compound; space group; functional; result; measured
monoclinic BaSm2Ti4O12; Pm; r2SCAN0; "lattice constant a 12.112 Å; lattice constant b 7.576 Å; lattice constant c 22.334 Å; cell angle β 90.39 degrees"; -
trigonal Li2ZrF6; P-31m; r2SCAN+D4; "lattice constant a 4.938 Å; lattice constant c 4.633 Å"; a = 4.973, c = 4.658 Å (hexagonal)
double perovskite Cs2NaBiCl6; -; rev-vdW-DF2; lattice constant a 10.836 Å; a = 10.843 Å (298 K, diffraction)
seligmannite PbCuAsS3; -; r2SCANh; "lattice constant a 7.605 Å; lattice constant b 8.147 Å; lattice constant c 8.957 Å"; a = 7.636, b = 8.081, c = 8.747 Å (diffraction, on the paper's own axes)
Ti2SnC MAX phase; -; r2SCAN+rVV10; "lattice constant a 3.155 Å; lattice constant c 13.696 Å"; a = 3.163, c = 13.679 Å (211 MAX phase)
Ba3P3O10Cl; Pca21; revPBE; "lattice constant a 14.692 Å; lattice constant b 5.740 Å; lattice constant c 14.589 Å"; a = 14.277, b = 5.597, c = 14.159 Å (293 K, diffraction, on the paper's own axes)
monoclinic BeAl6O10; P21/c; PBE; "lattice constant a 9.014 Å; lattice constant b 13.966 Å; lattice constant c 9.650 Å; cell angle β 90.02 degrees"; -
orthorhombic As2O5; P212121; revTPSS; "lattice constant a 4.658 Å; lattice constant b 8.587 Å; lattice constant c 8.737 Å"; a = 4.626, b = 8.449, c = 8.646 Å (diffraction, on the paper's own axes)
honeycomb Na2IrO3; -; revPBE+D3; "lattice constant a 5.479 Å; lattice constant b 9.451 Å; lattice constant c 5.537 Å; cell angle β 109.57 degrees"; a = 5.427, b = 9.395, c = 5.614 Å (monoclinic honeycomb, single crystal, x-ray diffraction, on the paper's own axes)
chiolite Na5Al3F14; -; r2SCAN+D3; "lattice constant a 6.915 Å; lattice constant c 10.314 Å"; a = 7.02, c = 10.38 Å (K7_5)
tetragonal URu2Si2; I4/mmm; PBE+D3; "lattice constant a 4.109 Å; lattice constant c 9.469 Å"; a = 4.127 Å
trigonal MnI2; P-3m1; rev-vdW-DF2; "lattice constant a 4.100 Å; lattice constant c 6.762 Å"; a = 4.168, c = 6.834 Å (hexagonal)